Calculated properties

Task: estimate the DFT (r2SCAN) result for Zr2Pd2LiAg in Amm2.
Answer: electronic density of states near the Fermi level (within about 0.2 eV) 0.441 states/eV per atom

Q: What does PBEsol+D3(BJ) give for NaCdP in P63/mmc (remark: doubtful: it relaxed to a cell whose proportions differ from the given one's by over 8%)?
A: The conduction-band effective mass is 0.06 m0.

Q: What does MACE-MPA-0 (machine-learned potential) give for InPdAgSc in I-4m2, #119 (with the lattice vectors of ScIrPdIn)?
A: The softest optical mode frequency at q = 0 (negative if unstable) is 107.3 1/cm.

Task: estimate the DFT (PBEsol) result for Ti2TaWC4 in P2/m.
Answer: volume per atom 10.2 Å³ per atom

Task: estimate the HISS result for BiNa3Se4 in Cmmm, #65.
Answer: calculated VBM–CBM gap 0.00 eV

Q: What does rSCAN give for Mg2Si in P-62m, #189?
A: The calculated VBM–CBM gap is 0.00 eV.
Experiment gives Mg2Si (antifluorite, Fm-3m) a band gap of 0.77 eV (0 K, indirect).

Task: estimate the DFT (PBEsol) result for ordered Mg0.75Zn0.25O in C2/m, #12 ((100) biaxial strain, ε = -0.75%).
Answer: volume per atom 9.3 Å³ per atom

Task: estimate the EAM (force field) result for B2 MgAu in Pm-3m, #221 ((001) biaxial strain, ε = +1.5%).
Answer: softest optical mode frequency at q = 0 (negative if unstable) 246.1 1/cm

Task: estimate the DFT (r2SCAN) result for Ti in P6/mmm, #191 (remark: doubtful: the average over energy may be far from the value at the Fermi level itself, and can even change the other way).
Answer: electronic density of states near the Fermi level (within about 0.2 eV) 0.839 states/eV per atom

Task: estimate the DFT (r2SCAN) result for GaB4N4Sb in Imm2.
Answer: E_form -0.21 eV/atom

Q: What does DFT (PBEsol) give for CdFe2SiP in I4mm (remark: doubtful: the average over energy may be far from the value at the Fermi level itself, and can even change the other way)?
A: The electronic density of states near the Fermi level (within about 0.2 eV) is 0.791 states/eV per atom.

Q: What does AM05 give for Ag4BaAs2 in R-3m, #166?
A: The electronic density of states near the Fermi level (within about 0.2 eV) is 0.119 states/eV per atom.

Task: estimate the DFT (PBEsol) result for SnMnBaSb in Cmcm, #63 (remark: without LO-TO splitting).
Answer: highest Γ-point phonon frequency 219 1/cm

Task: estimate the WC result for c-BAs ((110) biaxial strain, ε = +2%).
Answer: calculated VBM–CBM gap 0.96 eV
In experiments on unstrained BAs (cubic (zinc blende), F-43m), the band gap is 1.82 eV (single crystal, 300 K, UV-visible absorption).

Q: What does DFT (PBEsol) give for CdSrSSe in R3m, #160?
A: The single-crystal elastic constant C33 is 86.51 GPa, the single-crystal elastic constant C44 is 23.98 GPa, the ν (Hill average) is 0.339, the polycrystalline P-wave velocity is 4.080 km/s, the transverse elastic wave velocity in the polycrystal is 2.012 km/s and the Debye temperature from elastic constants is 232.2 K.

Task: estimate the DFT (r2SCAN) result for Hg3MnSe4 in P-42m, #111.
Answer: magnetic moment per atom 0.00 Bohr magnetons per atom

Task: estimate the HSEsol result for BiTl3Te4 in I4/mmm, #139.
Answer: volume per atom 31.9 Å³ per atom

Task: estimate the BEEF-vdW result for FeCu5Pt2 in I4/mmm (remark: not the ground state).
Answer: volume per atom 13.3 Å³ per atom

Q: What does WC give for BaPtZn2 in R-3m?
A: The electronic density of states near the Fermi level (within about 0.2 eV) is 0.561 states/eV per atom and the mean magnitude of the group velocity on the Fermi surface is 4.968 10⁵ m/s.

Task: estimate the DFT (PBEsol) result for Sn4NiCo2 in R-3m, #166.
Answer: bulk modulus 121 GPa

Task: estimate the PET-MAD-S 1.6 (machine-learned potential) result for Ti3HfC2N2 in Pmmm, #47.
Answer: E_form -1.54 eV/atom

Task: estimate the hybrid DFT (HSE06) result for AgKSe in P4/nmm, #129.
Answer: lattice parameter a 4.543 Å, c lattice constant 7.695 Å, density 4.725 g/cm3 and nearest-neighbor distance averaged over all atoms 2.989 Å
Experimentally, AgKSe (P4/nmm) has a = 4.52, c = 7.59 Å and a density of 4.84 g/cm³ (PbFCl type, X-ray density, X-ray diffraction).

Q: What does PET-MAD-S 1.6 (machine-learned potential) give for epsilon-SnAg3 in Pmmn, #59 (remark: without LO-TO splitting)?
A: The highest Γ-point phonon frequency is 151 1/cm.

Task: estimate the PET-MAD-S 1.6 (machine-learned potential) result for Rb2ZnMgF6 in Fm-3m, #225.
Answer: volume per atom 13.6 Å³ per atom

Task: estimate the DFT (PBEsol) result for Zn4SSe2Te in Pmm2.
Answer: volume per atom 22.8 Å³ per atom

Task: estimate the MS-B86bl result for alpha-Sn in Fd-3m (at 2 GPa).
Answer: electronic density of states near the Fermi level (within about 0.2 eV) 0.049 states/eV per atom

Task: estimate the TM result for Ni7Co in Fm-3m, #225.
Answer: spin polarization near the Fermi level -77.39 % and highest spin magnetic moment among all atomic sites 1.723 μ_B

Q: What does HSE12s give for Pt6CdAg3 in Pm (+0.75% biaxial strain in the (010) plane)?
A: The electronic density of states near the Fermi level (within about 0.2 eV) is 0.415 states/eV per atom, the E_strain is 1.705 meV atom⁻¹ and the average in-plane stress (σ_xx + σ_yy)/2 (tensile > 0) is 2.408 GPa.

Task: estimate the DFT (r2SCAN) result for NiIrMnV in Pmmm, #47 (+1% strain applied along the [100] axis) (remark: doubtful).
Answer: magnetic moment per atom 0.61 Bohr magnetons per atom

Q: What does hybrid DFT (HSE06) give for PtRbO6Cl in P312, #149 (+1% strain applied along the [0001] axis)?
A: The calculated VBM–CBM gap is 3.26 eV.

Task: estimate the r2SCAN+D3(BJ)-ATM result for AlInCu2S4 in I-42m, #121 (-3% strain applied along the [001] axis).
Answer: E_strain 3.000 meV atom⁻¹ and uniaxial normal stress (compression negative) -1.593 GPa

Task: estimate the DFT (PBEsol) result for Ca3SrTe2S2 in Cmmm, #65 ((001) biaxial strain, ε = -1.5%) (remark: without LO-TO splitting).
Answer: highest Γ-point phonon frequency 272 1/cm